DFT results

GGA-PBEsol run on akimotoite (MgSiO₃) (space group R-3), Pt_{Si}, 1 in every 8 substituted finished: theoretical max. energy gap near EF = 3.375 eV, theoretical energy separation between the highest filled and lowest empty states = 3.375 eV; vs experiment: undoped MgSiO3 (enstatite, Pbca): band gap 8.8 eV (300 K, normal-incidence specular reflectance)
GGA-PBEsol run on rhombohedral GaAl₂BAs₄ (space group R3m), Ge_{Ga}, 1 in every 4 substituted finished: theoretical max. energy gap near EF = 0.373 eV, theoretical energy separation between the highest filled and lowest empty states = 0.000 eV
r²SCAN run on triclinic CaBiBS₄ (space group P-1), Caᵢ⁰, supercell of 28 atoms finished: theoretical max. energy gap near EF = 1.396 eV, theoretical energy separation between the highest filled and lowest empty states = 1.396 eV
LDA run on rhombohedral Ca₂BiSbO₆ (space group R-3), S_{O}, x_S = 16.7% finished: theoretical max. energy gap near EF = 2.139 eV, theoretical energy separation between the highest filled and lowest empty states = 2.139 eV
HSE run on Mg3Cd2Zn3O8 (space group Pm), neutral Mg vacancy (site 3 of 3), 32-atom cell finished: theoretical max. energy gap near EF = 0.863 eV, theoretical energy separation between the highest filled and lowest empty states = 0.749 eV, cell spin magnetic moment = 2 μB, largest local spin magnetic moment μ_spin = 0.615 μB
PBE0 run on hexagonal Mg₃BN₃, Se_{Mg} (3-fold site), 1 in every 24 substituted finished: theoretical max. energy gap near EF = 1.966 eV, theoretical energy separation between the highest filled and lowest empty states = 1.966 eV
HSE12s run on SrBiBS4 (space group P-1), neutral Sr vacancy, 28-atom cell finished: theoretical max. energy gap near EF = 2.351 eV, theoretical energy separation between the highest filled and lowest empty states = 2.351 eV
mBJ run on hexagonal ZnTiO₃, Ir_{Ti}, x_Ir = 25% (remark: doubtful: the cells may be in different spin or electronic states, so their differences needn't come from the stated change) finished: theoretical max. energy gap near EF = 1.681 eV, theoretical energy separation between the highest filled and lowest empty states = 0.000 eV; vs experiment: undoped ZnTiO3 (R-3): band gap 3.1 eV
HSE run on trigonal In₂Ga₂SSe₃ (space group P3m1) finished: theoretical max. energy gap near EF = 1.572 eV, theoretical energy separation between the highest filled and lowest empty states = 1.572 eV
HSE run on Mg3Cd3S4Te2 (space group P3m1) finished: theoretical max. energy gap near EF = 0.874 eV, theoretical energy separation between the highest filled and lowest empty states = 0.874 eV
MN15 run on monoclinic Ga₃AlAs₂Sb₂ (space group Pm), As_{Sb}⁰ (next to 4 Ga), supercell of 32 atoms finished: theoretical max. energy gap near EF = 1.907 eV, theoretical energy separation between the highest filled and lowest empty states = 1.907 eV
HSE run on In5AlAs4Sb2 (space group P1), neutral As-on-In antisite (site 1 of 5), 24-atom cell finished: theoretical max. energy gap near EF = 0.200 eV, theoretical energy separation between the highest filled and lowest empty states = 0.200 eV
HSE06+D3(BJ) run on triclinic TeS (space group P1), Br_{S} (site 1 of 3), x_Br = 3.7% finished: theoretical max. energy gap near EF = 0.867 eV, theoretical energy separation between the highest filled and lowest empty states = 0.000 eV
SOGGA11-X run on MgVO2 (space group I41/amd), Ca substituting for Mg, 1 in 8 finished: theoretical max. energy gap near EF = 4.950 eV, theoretical energy separation between the highest filled and lowest empty states = 4.950 eV, cell spin magnetic moment = 0.000 μB, largest local spin magnetic moment μ_spin = 2.637 μB
HSE run on cubic MgAgP (space group F-43m) finished: theoretical max. energy gap near EF = 0.808 eV, theoretical energy separation between the highest filled and lowest empty states = 0.808 eV
LDA run on monoclinic ordered TlCl₀.₆Br₀.₄ (space group C2/m) finished: theoretical max. energy gap near EF = 2.002 eV, theoretical energy separation between the highest filled and lowest empty states = 2.002 eV
LDA run on InAlS₃, two-dimensional (2D) nanosheet finished: theoretical max. energy gap near EF = 2.051 eV, theoretical energy separation between the highest filled and lowest empty states = 2.051 eV
r²SCAN run on Al5As3Se3 (space group Pm), neutral As interstitial, 33-atom cell finished: theoretical max. energy gap near EF = 0.542 eV, theoretical energy separation between the highest filled and lowest empty states = 0.380 eV
HSE12 run on Cd5HgSe4Te2 (space group Cm), neutral Te vacancy (next to 3 Cd and 1 Hg), 36-atom cell finished: theoretical max. energy gap near EF = 1.860 eV, theoretical energy separation between the highest filled and lowest empty states = 1.860 eV
HSE run on orthorhombic AgBi₃O₄Br₂ (space group Amm2), Pb_{Bi} (site 2 of 3), 1 in every 9 substituted finished: theoretical max. energy gap near EF = 2.021 eV, theoretical energy separation between the highest filled and lowest empty states = 2.021 eV, cell spin magnetic moment = 1 μB, largest local spin magnetic moment μ_spin = 0.488 μB
HSE06+D3(BJ) run on trigonal HfZr₂S₄Se₂ (space group P-3m1) finished: theoretical max. energy gap near EF = 1.270 eV, theoretical energy separation between the highest filled and lowest empty states = 1.270 eV
r²SCAN run on MoF5 (space group C2/c), neutral F vacancy (site 2 of 3), 36-atom cell finished: theoretical max. energy gap near EF = 3.025 eV, theoretical energy separation between the highest filled and lowest empty states = 0.033 eV
r²SCAN run on orthorhombic MoIn₂SbO₈ (space group Cmmm) (remark: not the ground state) finished: theoretical max. energy gap near EF = 0.920 eV, theoretical energy separation between the highest filled and lowest empty states = 0.920 eV
HSE run on tetragonal CuPS₃ (space group P4₂/mnm) finished: theoretical max. energy gap near EF = 2.345 eV, theoretical energy separation between the highest filled and lowest empty states = 2.345 eV; vs experiment: band gap 2.2 eV (298 K, UV-vis diffuse reflectance)
r²SCAN run on rhombohedral La₂TeH₄ (space group R-3m), P_{Te}, x_P = 25% finished: theoretical max. energy gap near EF = 1.853 eV, theoretical energy separation between the highest filled and lowest empty states = 0.000 eV
HSE run on orthorhombic NbVO₅ (space group Pnma) finished: theoretical max. energy gap near EF = 3.274 eV, theoretical energy separation between the highest filled and lowest empty states = 3.274 eV
DSH run on CaBi2O6 (space group P-31m) finished: theoretical max. energy gap near EF = 3.807 eV, theoretical energy separation between the highest filled and lowest empty states = 3.807 eV
HSE run on B2NP (space group P-4m2), Si substituting for N, 1 in 16 finished: theoretical max. energy gap near EF = 1.860 eV, theoretical energy separation between the highest filled and lowest empty states = 0.000 eV
HSE06+D3(BJ) run on monoclinic Ga₂Te₂BrI (space group Cm), Heᵢ⁰, supercell of 36 atoms finished: theoretical max. energy gap near EF = 1.767 eV, theoretical energy separation between the highest filled and lowest empty states = 1.767 eV
HSE run on Rb2SnAs2 (space group Ibam), P substituting for As, 1 in 12 finished: theoretical max. energy gap near EF = 1.509 eV, theoretical energy separation between the highest filled and lowest empty states = 1.509 eV
HSE run on trigonal ordered ZnS₀.₂₅Se₀.₇₅ (space group P3m1), Cuᵢ⁰, supercell of 32 atoms (remark: doubtful) finished: theoretical max. energy gap near EF = 1.801 eV, cell spin magnetic moment = 0.000 μB, largest local spin magnetic moment μ_spin = 0.000 μB
HSE run on orthorhombic NaHF₂ (space group Pnnm), V_{F}⁰, supercell of 32 atoms finished: theoretical max. energy gap near EF = 6.478 eV, theoretical energy separation between the highest filled and lowest empty states = 1.695 eV, cell spin magnetic moment = 1 μB, largest local spin magnetic moment μ_spin = 0.112 μB